| formula | space group | case | theory | remark | result | lab value |
|---|---|---|---|---|---|---|
| GeInSbSe4 | I-4m2 | constrained to the GeBiSbSe4 lattice | GGA-PBEsol | - | mean distance to the closest neighbouring atom 2.745 angstrom; ⟨dNN⟩ (In site, 6-fold coordination) 2.807 angstrom | - |
| CuAu3 | Pm-3m | - | GGA-PBEsol | - | lowest zone-center optical phonon frequency (negative if imaginary) 87.23 1/cm | - |
| NaLiGe2 | C2/c | - | GGA-PBE | - | mean first-shell distance ⟨R⟩ for the Ge site 2.279 angstrom | - |
| CdHg5Te6 | P1 | - | HSE06@PBE | - | computed direct gap Eg,dir 1.220 eV | - |
| AgInCuSn | Pmn21 | - | GGA-PBEsol | - | computed band gap 0.00 eV | - |
| InNbS4 | P-6m2 | - | optB88-vdW | - | average volume per atom 21.4 Å3/atom | - |
| Sn2WMoS8 | Pmm2 | ε_[100] = -1.5%, uniaxial | LDA | - | electronic DOS in a window of about ±0.4 eV centered on the Fermi energy 0.359 states/eV per atom | - |
| Sc3AlGe | Pm-3m | - | GGA-PBE | - | average volume per atom 25.2 Å3/atom | - |
| HfMoSe4 | P2/m | - | PBE+D3(BJ) | - | electronic DOS in a window of about ±0.2 eV centered on the Fermi energy 0.591 states/eV per atom | - |
| Sn2SbPCl2 | - | two-dimensional (2D) nanosheet, constrained to the Sn2AsPCl2 lattice | HSE06@PBE | - | computed direct gap Eg,dir 1.541 eV | - |
| SnO | Cmce | relaxed from Cmc2_1 | vdW-DF | - | structural energy difference relative to the Cmce form 0.000 meV per atom | - |
| chalcopyrite AgAlTe2 | - | - | revPBE+D3(BJ) | - | computed band gap 1.25 eV | band gap 2.27 eV (300 K, room-temperature measurement quoted from Tell et al.) |
| Mg3Zn2Se5 | Immm | - | MACE-MPA-0 (machine-learned potential) | - | E_form -0.91 eV/atom | - |
| Ca2TiGeN4 | I-4 | - | GGA-PBE | - | average volume per atom 14.3 Å3/atom | - |
| ErZn5 | P6/mmm | - | r²SCAN | - | computed band gap 0.00 eV | - |
| Sr2HfSnO6 | Fm-3m | - | GGA-PBEsol | - | mass per unit volume 6.960 g/cm³; mean distance to the closest neighbouring atom 2.208 angstrom; unit cell dimension a 8.156 angstrom; ⟨dNN⟩ (Hf site, 6-fold coordination) 2.039 angstrom | - |
| PbSnAs2 | R3m | - | PBE+D3(BJ) | - | unit cell dimension a 4.175 angstrom; lattice parameter c 26.77 angstrom; mass per unit volume 5.864 g/cm³; mean distance to the closest neighbouring atom 2.667 angstrom; shortest Sn nearest-neighbour distance 2.598 angstrom; first-shell Sn bond distance (max.) 2.687 angstrom | - |
| Hf4WSi5 | R-3m | under 6 GPa | GGA-PBEsol | - | average volume per atom 17.2 Å3/atom | - |
| Au3InSb | P2/m | ε_[001] = +1.5%, uniaxial | vdW-DF-cx | - | electronic DOS in a window of about ±0.2 eV centered on the Fermi energy 0.355 states/eV per atom | - |
| Ru7Rh | Amm2 | - | vdW-DF2 | - | electronic DOS in a window of about ±0.2 eV centered on the Fermi energy 0.884 states/eV per atom | - |
| Na3AgO3 | P42/mnm | - | GGA-PBEsol | - | mass per unit volume 3.713 g/cm³; mean distance to the closest neighbouring atom 2.108 angstrom; unit cell dimension a 9.485 angstrom; lattice parameter c 4.471 angstrom; ⟨dNN⟩ (Ag site, 4-fold coordination) 2.010 angstrom | - |
| GaNbC2 | P3m1 | - | PET-OMAD-S (machine-learned potential) | - | lowest zone-center optical phonon frequency (negative if imaginary) 46.87 1/cm | - |
| CdZnO2 | P-4m2 | - | GGA-PBEsol | - | elastic stiffness c44 35.89 GPa; ν_VRH 0.406; longitudinal sound velocity vl (polycrystalline) 4.992 km s⁻¹; polycrystalline shear wave velocity 1.987 km s⁻¹; θD^el 278.7 K | - |
| ZnSe2 | P-3m1 | - | PET-OMat-S (machine-learned potential) | doubtful: it includes the strain energy of another functional's geometry | energy difference ΔE vs. the pyrite-type (Pa-3) polymorph 225.9 meV per atom | - |
| Sr2MgB2Se6 | C2/m | - | GGA-PBEsol | - | computed band gap 0.98 eV | - |
| ZnSiP2 | P3m1 | - | GGA-PBE | - | electronic DOS in a window of about ±0.2 eV centered on the Fermi energy 0.183 states/eV per atom; Fermi-surface average of vF 3.279 10⁵ m/s | - |
| Ge2ScSbTe5 | R3m | - | r2SCAN+rVV10 | - | average volume per atom 29.8 Å3/atom | - |
| MgPb2S2Se | Imm2 | (100)-plane biaxial strain: +1.5%, cell clamped out of plane | GGA-PBE | - | conduction-band effective mass 0.24 m₀ | - |
| Ga3Al2P4As | Cm | +3% uniaxial strain along [001], other dimensions held | LDA | doubtful | conduction-band effective mass 0.36 m₀ | - |
| TiMoCN | P3m1 | ε_[1-100] = -1%, uniaxial | LDA | - | electronic DOS in a window of about ±0.2 eV centered on the Fermi energy 0.373 states/eV per atom | - |
| TaTi5C4Si2 | P-3m1 | +6.75% shear, axes [1-100] and [11-20] | PW91 | - | electronic DOS in a window of about ±0.4 eV centered on the Fermi energy 0.306 states/eV per atom | - |
| Ba4SnZr5O15 | Cmmm | - | r2SCAN+rVV10 | - | E_form -3.44 eV/atom | - |